Simulation summary

Formula, Space group, System, experimental value, Functional, Ionization potential [eV]
trigonal ordered W0.5Mo0.5AlN2, #156, "(11-20) surface plane, t_film = 4.5 Å", -, DFT-r2SCAN, 3.54
orthorhombic PbSbO2I, #63, "(100) surface plane, t_film = 11.5 Å", -, HISS, 7.08
orthorhombic Ti2ZrGeO8, #35, "(100) surface plane, t_film = 9.7 Å", -, r2SCAN+rVV10, 7.75
In2Al2AsSb3, P1, "(010) surface, 6.6 Å film", -, HSE12s, 5.20
tetragonal SnPb4SSe4, #87, "(100) surface plane, t_film = 4.8 Å", -, DFT (LDA), 4.47
rock-salt sodium chloride, -, "(001) surface plane, t_film = 5.6 Å", NaCl (Fm-3m): ionisation energy 9 eV, DFT-PBEsol, 6.82
orthorhombic strontium stannate, #62, "(001) surface plane, t_film = 5.7 Å", "SrSnO3 (Pnma): ionisation energy 7.923 eV (film, 11 nm, in situ UPS)", DFT-PBEsol, 5.07
CdS, Pmmn, "(010) surface, 19.1 Å film", CdS (P63mc): ionisation energy 7.21 eV, HSEsol+SOC, 6.52